YAu3 (space group Pmmn) | LAK | formation energy -0.71 eV per atom
YbCl2 (space group Pbca) | r2SCAN0 | lattice constant a 6.698 Å | lattice constant b 13.138 Å | lattice constant c 6.944 Å [experimental value: a = 6.7, b = 13.18, c = 6.96 Å (diffraction, on the paper's own axes)]
ICl (space group P21/c) | revPBE (remark: it relaxed far from the starting structure) | calculated least direct gap 2.04 eV
ErCl3 (space group C2/m) | BEEF-vdW | lattice constant a 6.892 Å | lattice constant b 11.896 Å | lattice constant c 6.643 Å | cell angle β 110.31 degrees
wurtzite-stannite CdCu2GeS4 (space group Pmn21) | HSEsol | calculated least direct gap 1.75 eV [experimental value: band gap = 2.05 eV (orthorhombic wurtzite-like, quoted from earlier experiment)]
In2Li2SiSe6 (space group Cc) | RPBE | lattice constant a 13.097 Å | lattice constant b 7.714 Å | lattice constant c 13.041 Å | cell angle β 109.42 degrees [experimental value: a = 12.621, b = 7.379, c = 12.58 Å (single crystal, 296 K, single-crystal diffraction, on the paper's own axes)]
ZnBi2B2O7 (space group Pba2) | revPBE | formation energy -1.65 eV per atom
EuTiO3 (space group Pm-3m) | HSEsol | calculated band gap 0.54 eV
PdH (space group Fm-3m) | HSE06+D3 | isotropic shear modulus 56.9 GPa | isotropic Young's modulus 157 GPa | isotropic Poisson's ratio 0.379 | elastic constant C11 260 GPa | elastic constant C12 193 GPa | elastic constant C13 193 GPa
orthorhombic ZnSb (space group Pbca) | DFT (PBE) | formation energy -0.02 eV per atom [experimental value: formation enthalpy = -3.5 kcal/mol (298 K)]
CsCl-type TlI (space group Pm-3m) | MS2 | volume 36.9 Å³ per atom [experimental value: volume = 36.99 Å³/atom (diffraction)]
bismuthinite (Bi2S3) | vdW-DF2, under hydrostatic pressure | bulk modulus 21 GPa [experimental value: bulk modulus = 38.9 GPa (powder, pressure-volume equation of state)]